Simulation summary

Task: estimate the PBE+D3 result for In2GaSb3 (P3m1).
Answer: second-order elastic constant C44 19.95 GPa

Task: estimate the PBEsol result for HgP4 (P2_1/c).
Answer: theoretical direct band gap 0.436 eV

Q: What does PBEsol give for ZnSnO3 (R32) (external pressure of 7.5 GPa)?
A: The volume change is -3.950 %.

Q: What does WC give for LiPdGa2 (Fm-3m) (remark: without LO-TO splitting)?
A: The maximum zone-center phonon frequency (no LO-TO splitting) is 370 cm⁻¹.

Task: estimate the PBE result for C15 TaV2 (Fd-3m) (+2.4% biaxial strain in the (001) plane).
Answer: mean atomic volume 15.4 Å³ per atom
Experimentally, unstrained TaV2 (Fd-3m) has a volume of 15.29 Å³/atom (diffraction).

Q: What does LDA give for Hf3Nb2C5 (R-3m) ((0001) plane strained biaxially by +0.8%)?
A: The out-of-plane strain ε⊥ for the (0001) orientation is -0.485 %.

Task: estimate the HSE06@PBE result for CsKHCl (P4mm) (+2.4% uniaxial strain along [001]).
Answer: theoretical direct band gap 4.298 eV

Task: estimate the GFN1-xTB (tight binding) result for In3AuP4 (Pmmm) (remark: doubtful: it relaxed to a cell whose proportions differ from the given one's by over 8%; without LO-TO splitting).
Answer: maximum zone-center phonon frequency (no LO-TO splitting) 274 cm⁻¹

Task: estimate the LAK result for HfZr2Nb2N5 (R3m).
Answer: average DOS within approximately ±0.2 eV of the Fermi level 0.357 states/eV per atom

Q: What does PBE give for Ga2B2N3As (Pmm2) (lattice parameters set to Al2B2N3As values)?
A: The theoretical VBM–CBM gap is 0.00 eV.

Task: estimate the PBEsol result for Ce2YScO6 (P3m1) (at 8 GPa).
Answer: mean atomic volume 12.8 Å³ per atom

Task: estimate the MACE-MPA-0 (machine-learned potential) result for an isolated sheet of HfSeTe (in-plane strain: +3%, biaxial) (remark: without LO-TO splitting).
Answer: maximum zone-center phonon frequency (no LO-TO splitting) 185 cm⁻¹